Computed values

r²SCAN+rVV10 gives Ag3Co3Sb4 in Pm, No. 6 a ρ of 9.16 g/cm^3, an energy relative to the most stable decomposition products of 75 meV atom⁻¹, an E_coh of 3.57 eV per atom and a DOS at EF of 0.44 per eV per atom.
r2SCAN gives GaSc4N5 in I4/m, No. 87 an atomic volume of 11.0 A^3/atom.
r²SCAN+U gives V2TiO6 in Pmn2_1, No. 31 an atomic volume of 10.1 A^3/atom.
r2SCAN gives bct In a calculated energy gap of 0.00 eV. In experiments on In (I4/mmm), the band gap is 0 eV (a metal, no gap).